Simulation summary

| formula | space group | case | functional | remark | ω<sub>max</sub>(Γ) [1/cm] | experiment |
|---|---|---|---|---|---|---|
| Ge3Si7 | R3m | - | PBEsol | without LO-TO splitting | 490 | Ge3Si7 (alloy, Fd-3m): highest zone-centre phonon 499 cm⁻¹ (film, Raman) |
| MgCd<sub>4</sub>Se<sub>2</sub>Te<sub>3</sub> | R3m | - | HSE06 | without LO-TO splitting | 274 | - |
| Hf<sub>3</sub>TaBi<sub>2</sub>P<sub>2</sub> | P3m1 | - | r²SCAN | without LO-TO splitting | 391 | - |
| NiSn<sub>2</sub> | R-3m | constrained to the AuSn<sub>2</sub> lattice | MACE-MPA-0 (machine-learned potential) | doubtful; without LO-TO splitting | 82 | - |
| NbIrTiAl | F-43m | - | optB88-vdW | not the ground state; without LO-TO splitting | 297 | - |
| Pd3In2 | I4/mmm | - | HSE06 | without LO-TO splitting | 169 | - |
| Sr5MgS6 | C2/m | - | r²SCAN | without LO-TO splitting | 266 | - |
| ordered ZrS0.5Se0.5Te | P3m1, #156 | - | HSE06+D3(BJ) | without LO-TO splitting | 307 | - |
| La2PdSn3 | Cm | - | MACE-MPA-0 (machine-learned potential) | without LO-TO splitting | 170 | - |
| HfTi2 | P6/mmm | on the lattice of HfZr2 | PBEsol | without LO-TO splitting | 140 | - |
| Mg4Cl3FAt4 | I-42m | - | rVV10 | without LO-TO splitting | 313 | - |
| GdVO4 | P4/nbm | - | HISS | without LO-TO splitting | 883 | GdVO4 (I41/a): highest zone-centre phonon 830 cm⁻¹ (Raman) |
| Cu<sub>3</sub>Sn | P6<sub>3</sub>/mmc | -2% (0001) biaxial strain | HSE06 | without LO-TO splitting | 211 | - |
| Au<sub>2</sub>HgGeS<sub>2</sub>Se<sub>2</sub> | C2 | - | PBEsol | without LO-TO splitting | 373 | - |
| GaAlAs2 | R3m | - | HSE12s | without LO-TO splitting | 384 | - |
| Ta<sub>5</sub>Mn | P4/mmm | - | SevenNet-l3i5 (machine-learned potential) | without LO-TO splitting | 197 | - |
| TiRh5 | Cmmm | -1% uniaxial strain along [001] | HSE06 | without LO-TO splitting | 271 | - |
| Cd2Al2O5 | Ima2 | - | PBEsol | without LO-TO splitting | 794 | - |
| Zr<sub>2</sub>BTe | R-3m | - | r²SCAN | without LO-TO splitting | 499 | - |
| FrAgCu<sub>2</sub>Se<sub>2</sub> | C2/m | +1% (010) biaxial strain | PBEsol | without LO-TO splitting | 332 | - |
| YPd<sub>2</sub>Ge<sub>2</sub> | I4/mmm | - | PBEsol | without LO-TO splitting | 272 | - |
| Ba3Sc4O9 | R-3 | +1.5% biaxial strain in the (11-20) plane | PBEsol | without LO-TO splitting | 696 | - |
| thortveitite-type indium disilicate | - | -2% axial strain in the [001] direction | r²SCAN | without LO-TO splitting | 1162 | unstrained In2Si2O7 (C2/m): highest zone-centre phonon 1175 cm⁻¹ (infrared spectroscopy) |
| YAgSe<sub>2</sub> | C2/m | +1% (010) biaxial strain | PBEsol | without LO-TO splitting | 198 | - |